DFT results

GGA-PBE predicts that O substituting for F in Cs4HFI2 (Cmmm) (1 in 4) (remark: doubtful) has a maximum spin magnetic moment on a single atom of 0.939 Bohr magnetons. PBEsol+D3 gives B1 AlN(001) (film thickness 8.1 Å) an electron affinity (EA) of 1.44 eV. When AlN (P63mc) is measured, the electron affinity is 1.9 eV. r²SCAN predicts that HfZrNb4C2N4 (C2/m) has an average distance from Zr to its 6 nearest neighbors of 2.273 angstrom and an average distance from Hf to its 6 nearest neighbors of 2.239 angstrom. GGA-PBEsol gives Ga2Te3(11-20) (R-3m) (film thickness 4.1 Å) a γ_surf of 0.14 J m⁻². r²SCAN predicts that Bi_Sn (site 2 of 2) in MgZnSn2O6 (R3) (substitution level 1/8) has a cell spin magnetic moment of 1 Bohr magnetons and a maximum spin magnetic moment on a single atom of 0.170 Bohr magnetons. GGA-PBE gives BiSbSe2Te (R3m) a calculated E_g of 0.55 eV. Experimentally, BiSbSe2Te (tetradymite solid solution, R-3m) has a band gap of 0.3 eV (77 K, scanning tunneling spectroscopy). GGA-PBE gives Fe3Ir4In (Pmmm) a net magnetization of 1.54 μB/atom. optB88-vdW predicts that rutile-type RuO2(001) (film thickness 4.6 Å) has a γ_surf of 2.35 J m⁻². AM05 predicts that Pb_Sc (site 1 of 2) in Sc2GaAlO6 (R3) (substitution level 1/8) has a cell spin magnetic moment of 0.999 Bohr magnetons and a maximum spin magnetic moment on a single atom of 0.245 Bohr magnetons. rSCAN gives a 2D sheet of WSSe (R3m) (N = 3 layers) a calculated minimum direct band gap of 0.764 eV. When WSSe (alloy, P63/mmc) is measured, the optical gap is 1.77 eV (1 layer, micro-photoluminescence peak). GGA-PBEsol gives InGaP2 (Cm) a cell parameter a of 6.925 angstrom, a b-axis lattice constant of 3.998 angstrom, a c-axis lattice parameter of 6.954 angstrom, a ρ_calc of 4.508 g/cm³, an average nearest-neighbor distance of 2.402 angstrom and an average distance from P to its 4 nearest neighbors of 2.454 angstrom. GGA-PBE predicts that In4Al3GaO12 (R3) (remark: doubtful) has a directionally averaged hole effective mass (harmonic mean) of 2.165 m_e. MACE-MPA-0 (machine-learned potential) gives Al4Sb3N (P-43m) a formation energy of -0.25 eV/atom. GGA-PBEsol gives the (110) facet of tetrataenite (FeNi) (film thickness 3.5 Å) a net magnetization of 1.82 μB/atom. GGA-PBE predicts that L12 PtAu3 (remark: doubtful) has a mean carrier speed at the Fermi energy of 6.581 10⁵ m/s. GGA-PBE predicts that a 2D sheet of WSeTe (P6_3mc) (1 ML) (remark: doubtful) has an IP of 5.27 eV. PET-OMat-S (machine-learned potential) predicts that Cl substituting for S in K2S (Fm-3m) (1 in 8) has a ΔE_sub of -0.25 eV. GGA-PBEsol predicts that a (110) thin film of TaNbC2 (parent-cubic {100} orientation, thickness of about 11 Å, with replacement of the outermost niobium by hafnium) has an average nearest-neighbor distance of 2.184 angstrom, a thickness d from the bottommost to the topmost atom of 9.052 angstrom and a first-neighbor distance from a substitutional site to the film's host atoms of 2.199 angstrom. GGA-PBEsol gives Na3In(100) (I4/mmm) (film thickness 4.8 Å) an average nearest-neighbor distance of 3.252 angstrom, a film thickness measured between the outermost atomic centers of 3.931 angstrom and a shortest interatomic distance d_min of 3.206 angstrom. r²SCAN predicts that Ga2Al2As3P (Fmm2) has an average distance from P to its 4 nearest neighbors of 2.382 angstrom. GGA-PBE gives Ca2Mg4AsN3 (Cm) a v_t (polycrystal) of 3.786 km s⁻¹ and a Θ_D (elastic) of 498.4 K. optB88-vdW gives As_Se in Al4SeS3 (P3m1) (substitution level 1/4) (remark: doubtful) a calculated largest energy gap near the Fermi level of 0.922 eV. GGA-PBEsol gives Si3CGe2(11-20) (P3m1) (film thickness 5.5 Å) an average nearest-neighbor distance of 2.157 angstrom, a film thickness measured between the outermost atomic centers of 4.751 angstrom and a shortest interatomic distance d_min of 1.838 angstrom. MACE-MPA-0 (machine-learned potential) gives In3AuSn(010) (Cm) (film thickness 7.0 Å) a γ_surf of 0.40 J m⁻². r²SCAN predicts that P_Se in Mg2SSe (P-4m2) (substitution level 1/8) has a ΔE_sub of 3.32 eV. GGA-PBE gives B2 AuZn(110) (Pm-3m) (film thickness 13.5 Å) an average nearest-neighbor distance of 2.748 angstrom, a film thickness measured between the outermost atomic centers of 11.45 angstrom and a shortest interatomic distance d_min of 2.723 angstrom. HSE06@PBE predicts that the (010) surface of GaAl2P3 (Imm2) (11.6 Å film) has a calculated E_g of 1.96 eV. r2SCAN+rVV10 predicts that neutral S_Se (site 1 of 2) in Pt3Se4S2 (R3) (36-site supercell) has an electronic density of states near the Fermi level (within about 0.4 eV) of 0.171 states/eV per atom. WC predicts that GaInO3(11-20) (R3c) (film thickness 7.9 Å) has an electron affinity (EA) of 5.48 eV. HSE06@PBE gives the (110) facet of orthorhombic tridymite (SiO2) (C222_1) (film thickness 4.4 Å) a calculated minimum direct band gap of 7.307 eV. As measured, bulk SiO2 (P42/mnm) has an optical gap of 8.75 eV (single crystal, 290 K, optical absorption threshold). GGA-PBEsol gives a neutral P vacancy in LiLaSnP2 (Pmmm) (30-atom cell) an average outward displacement of the defect's nearest neighbors of -0.321 angstrom and a maximum atomic displacement in the host lattice of 0.321 angstrom. GGA-PBE predicts that MoP2 (C2/m) has an atomic volume of 14.7 Å³/atom.